Benchmark for LiTaF6 (R-3)

Lattice constant a: calculated: PBE 5.618 Å; r2SCAN 5.125 Å; PBEsol 5.473 Å | expt.: 5.32 Å (299 K, synchrotron powder XRD)
Lattice constant c: calculated: r2SCAN 13.61 Å; PBEsol 13.6 Å; PBE 13.77 Å | expt.: 13.618 Å (299 K, synchrotron powder XRD)